compound; symmetry; case; method; remark; calculated E_gap [eV]; measured
MgCd2Se2S; No. 4; -; DFT (LDA); -; 1.49; -
MgCl2; Pna21; -; HSEsol; -; 6.54; MgCl2 (R-3m): band gap = 9.2 eV
intermetallic CrSn2; -; thin film exposing the (0001) face, thickness ~7 Å, W replacing the outermost Cr atoms; DFT (PBE); -; 0.00; -
intermetallic Ni3Cu3Al2 (11-20) surface; No. 166; thickness t = 8.1 Å; DFT (PBE); -; 0.00; -
delafossite CuInO2; R-3m; -; hybrid DFT (HSE06); -; 1.68; -
TaNbO5 (tantalum niobium oxide); No. 8; -; DFT (PBEsol); -; 2.07; -
TlSbTe2; No. 166; -; hybrid DFT (HSE06); -; 0.40; -
intermetallic Au3Ag4In5; No. 8; -; SCAN; -; 0.00; -
rocksalt NaH (001) surface; -; thickness t = 12.0 Å; HSE06@PBE; -; 4.10; -
GaAlS3 (gallium aluminum sulfide); No. 9; -; HSE06@PBE; -; 3.34; -
Li2TaSbO6; No. 148; -; HSE06@PBE; -; 4.67; -
CoCu2; Fm-3m; (311) surface, 4.9 Å film; DFT (r2SCAN); -; 0.00; -
rhombohedral WS2; -; 2D sheet, number of layers: 2; DFT (PBE); -; 1.37; WS2 (R3m): optical gap = 1.95 eV (film, 1 layer, 295 K, micro-photoluminescence peak)
Al2B3P5 (010) surface; No. 8; thickness t = 5.1 Å; DFT (PBEsol); doubtful: the gap is so narrow that the bands may be crossed or inverted; 0.14; -
chalcopyrite-type ZnSiP2 (110) surface; -; thickness t = 13.4 Å; HSE06@PBE; -; 1.57; ZnSiP2 (chalcopyrite, I-42d): band gap = 2.1 eV (earlier experiments on single crystals)
Ga3TeSe2; -; 2D sheet; DFT (r2SCAN); -; 2.01; -
K2NiF4-type Ba2PbO4; -; -; HSE06@PBE; -; 2.26; band gap = 1.7 eV (tetragonal, powder)
CaH2O2; P-3m1; sheet, 3 layers; HSE06@PBE; -; 5.37; -
α-cristobalite GeO2 (001) surface; -; thickness t = 5.5 Å; HSE06@PBE; -; 3.91; bulk GeO2 (rutile, P42/mnm): band gap = 4.68 eV
wurtzite BP; No. 186; -; vdW-DF2; -; 1.73; BP (F-43m): band gap = 2.0 eV (298 K)
4H-SnS2; No. 186; -; DFT (LDA); -; 0.86; band gap = 2.22 eV (4-layer polytype, optical absorption)
B1 BaO; -; -; DFT (PBEsol); -; 1.86; band gap = 3.98 eV (NaCl structure, 2 K, direct, at X)
In2AlAs3 (indium aluminum arsenide); No. 119; -; DFT (r2SCAN); -; 0.79; -
ZrSSe; No. 156; -; DFT (LDA); -; 0.30; ZrSSe (P-3m1): band gap = 1.46 eV (single crystal, n-type, approximate)